First-principles data

Calculations on Zn$_{4}$Mn$_{3}$Fe [P4/mmm] with LAK yield a net moment of 1.58 μB per atom.
With r²SCAN, we obtain for Co$_{2}$CuCa$_{2}$O$_{5}$ [C2] a net moment of 0.61 μB per atom.
Calculations on ZnCoO$_{2}$ [Cm] (-2% biaxial strain in the (001) plane) with PBEsol yield a net moment of 0.75 μB per atom.
With SCAN, we obtain for TaTiO$_{4}$ [P$\bar{4}$2$_{1}$m] (-0.75% biaxial strain in the (001) plane) a net moment of 0.17 μB per atom.
With r2SCAN+D3(BJ), we obtain for chromium(II) iodide [P2$_{1}$] a net moment of 0.00 μB per atom.
Calculations on Hf$_{2}$CoNaF$_{11}$ [C2/m] with PBE+U yield a net moment of 0.20 μB per atom.
With PBE+U, we obtain for MnTi$_{2}$Sr$_{4}$O$_{10}$ [I4/mmm] a net moment of 0.20 μB per atom.
Calculations on Pt$_{2}$CoFe [Cmmm] with r²SCAN yield a net moment of 1.52 μB per atom.
Calculations on TaVSe5 [I4mm] with RPBE yield a net moment of 0.06 μB per atom.
Calculations on PtMnSb [F$\bar{4}$3m] with revPBE yield a net moment of 1.37 μB per atom. In the lab, it shows a net moment of 1.37 μB/atom (at 2 K, by SQUID magnetometry, on a single crystal).
With PBE, we obtain for nickel a net moment of 0.66 μB per atom. As measured, it has a saturation moment per atom of 0.62 μB (0 K).
Calculations on Ni$_{2}$PtFe$_{2}$ [Cm] (+3% biaxial strain in the (001) plane, other dimensions held) with PBEsol yield a net moment of 1.42 μB per atom.